Calculated properties

Task: estimate the r²SCAN result for LaMgGaO4 [Pnma].
Answer: formation energy -2.9 eV atom⁻¹

Q: What does r²SCAN+rVV10 give for TaBe2 [Fd-3m]?
A: The formation energy is -0.2 eV atom⁻¹.

Q: What does r²SCAN give for pyrite-type palladium diantimonide?
A: The formation energy is -0.3 eV atom⁻¹.

Task: estimate the r²SCAN result for Cu5ZnGa4 [P4/mmm].
Answer: formation energy 0.0 eV atom⁻¹

Task: estimate the r²SCAN+rVV10 result for Ca2SnSe4 [Cmmm].
Answer: formation energy -1.5 eV atom⁻¹

Q: What does r²SCAN give for CuIn3Sb2Te2 [P-4m2]?
A: The formation energy is -0.3 eV atom⁻¹.

Task: estimate the r²SCAN result for Y2CS [P63/mmc].
Answer: formation energy -1.5 eV atom⁻¹

Task: estimate the r²SCAN result for Pa5Hf [C2/m].
Answer: formation energy 0.0 eV atom⁻¹

Task: estimate the r²SCAN result for BaCuAs [P63/mmc].
Answer: formation energy -0.9 eV atom⁻¹

Experimentally, Y2Ti2O7 (Fd-3m) has a formation enthalpy of -3870 kJ/mol (powder, 298.15 K, oxide melt solution calorimetry).
Q: What does r²SCAN+rVV10 give for pyrochlore yttrium dititanate [Fd-3m]?
A: The formation energy is -3.7 eV atom⁻¹.

Task: estimate the LDA result for YFe2Al10 [Cmcm].
Answer: formation energy -0.4 eV atom⁻¹

Q: What does r²SCAN give for LiYAg2Sb2 [P-3m1]?
A: The formation energy is -0.6 eV atom⁻¹.

Task: estimate the r²SCAN result for VCoGe [Pnma].
Answer: formation energy -0.3 eV atom⁻¹

Q: What does r²SCAN give for Tm10Pb4C3 [I4/mmm]?
A: The formation energy is -0.7 eV atom⁻¹.

Task: estimate the r²SCAN result for YHf2Ga9 [P4/mmm].
Answer: formation energy -0.4 eV atom⁻¹

Q: What does vdW-DF-cx give for ZrGeTe4 [Cmc21]?
A: The formation energy is -0.5 eV atom⁻¹.

In experiments on NaCd2 (γ), the formation enthalpy is -35 kJ/mol, or -0.121 eV/atom.
Q: What does GGA-PBEsol give for NaCd2 [P6/mmm]?
A: The formation energy is -0.1 eV atom⁻¹.

Q: What does HSE06 give for TmAl3C3 [P63/mmc]?
A: The formation energy is -0.4 eV atom⁻¹.

Task: estimate the r²SCAN+rVV10 result for SrCaF4 [Cmc21].
Answer: formation energy -4.2 eV atom⁻¹

Task: estimate the r²SCAN result for ScMg2Cu [I4/mmm].
Answer: formation energy -0.1 eV atom⁻¹

Experiment gives InN (P63mc) a formation enthalpy of -4.2 kcal/mol (298 K).
Q: What does r²SCAN give for B1 indium(III) nitride?
A: The formation energy is 0.1 eV atom⁻¹.

Q: What does GGA-PBEsol give for BaRhBi [C2/m]?
A: The formation energy is -0.6 eV atom⁻¹.

Task: estimate the HSE06 result for Cu2ZnBr4 [P-42m].
Answer: formation energy -0.7 eV atom⁻¹

Q: What does r²SCAN0 give for orthorhombic perovskite barium plumbate?
A: The formation energy is -1.9 eV atom⁻¹.

Q: What does r²SCAN give for Pd5P [C2/m]?
A: The formation energy is -0.3 eV atom⁻¹.

Measurements on P4S3 (A) find a formation enthalpy of -53.5 kcal/mol (298 K).
Task: estimate the r²SCAN+rVV10 result for tetraphosphorus trisulfide [Pnma].
Answer: formation energy -0.2 eV atom⁻¹

Task: estimate the r²SCAN result for Sc2CoAl8 [P4/mmm].
Answer: formation energy -0.5 eV atom⁻¹

Q: What does r²SCAN give for Nd3N2 [P-3m1]?
A: The formation energy is -1.3 eV atom⁻¹.

Q: What does r²SCAN+rVV10 give for Pt8Au [Immm]?
A: The formation energy is 0.0 eV atom⁻¹.

Q: What does r²SCAN give for Ce2Pt3Al5 [Cmc21] (spin polarisation off)?
A: The formation energy is -1.0 eV atom⁻¹.

Task: estimate the r²SCAN result for PbS2 [Fd-3m].
Answer: formation energy -0.1 eV atom⁻¹

Q: What does r²SCAN+rVV10 give for Zn4(P2S6)3 [C2/m]?
A: The formation energy is -0.4 eV atom⁻¹.